Calculated properties

- Mo3SiAs3 in No. 176: r2SCAN+rVV10 volume 19.2 Å3/atom
- TmV17B36 in No. 47: r2SCAN meta-GGA volume 8.0 Å3/atom
- alpha-quartz silicon(IV) oxide in No. 152: r2SCAN meta-GGA volume 12.6 Å3/atom; vs lab value: volume = 12.58 Å³/atom (diffraction)
- NaPtAsS2 in P21: rev-vdW-DF2 volume 21.9 Å3/atom
- V4C3Te in No. 194: r2SCAN meta-GGA volume 11.2 Å3/atom
- HfTe8 in No. 148: r2SCAN+rVV10 volume 33.5 Å3/atom
- KBiSe2 in R-3m: r2SCAN+rVV10 volume 29.9 Å3/atom; vs lab value: volume = 30.22 Å³/atom (298 K, diffraction)
- CuBr (copper monobromide) in No. 180: HSE06+D3 volume 20.1 Å3/atom; vs lab value: CuBr (F-43m): volume = 23.09 Å³/atom (diffraction)
- Rb2Ba3Mo3Re2O20 in I41/a: r2SCAN meta-GGA volume 17.4 Å3/atom
- LiLa2CoO6 in No. 14: r2SCAN meta-GGA volume 11.1 Å3/atom
- Y2Sc3Si4 in No. 62: DFT-LDA volume 19.2 Å3/atom
- Cu5CdSi8O20(OH)4 in No. 2: r2SCAN+U+rVV10 volume 10.9 Å3/atom
- Ca2PbF6 in No. 62: r2SCAN+rVV10 volume 13.2 Å3/atom
- Ba12Mn23BeP24 in No. 23: HSEsol volume 21.1 Å3/atom
- CuNbO3 in No. 161: r2SCAN meta-GGA volume 11.1 Å3/atom; vs lab value: CuNbO3 (C2/m): volume = 13.54 Å³/atom (diffraction)
- Ba6In2O9 in I4/m: r2SCAN meta-GGA volume 19.4 Å3/atom
- ordered In0.5Al0.5Br3 in No. 146: r2SCAN+rVV10 volume 28.9 Å3/atom
- NiZnSi in F-43m: r2SCAN meta-GGA volume 13.7 Å3/atom
- Sc2Ge2Te5 in P-3m1: r2SCAN+rVV10 volume 28.5 Å3/atom
- Zr4Ta9C11 in No. 2: r2SCAN meta-GGA volume 12.6 Å3/atom
- TiBBi in No. 65: r2SCAN meta-GGA volume 18.9 Å3/atom
- LaNbC2 in No. 62: r2SCAN meta-GGA volume 15.8 Å3/atom
- KCrO2 (potassium chromite) in No. 166: r2SCAN+U volume 12.0 Å3/atom; vs lab value: volume = 11.97 Å³/atom (diffraction)
- Na2HfNbSi2O8(PO4) in No. 9: r2SCAN meta-GGA volume 13.5 Å3/atom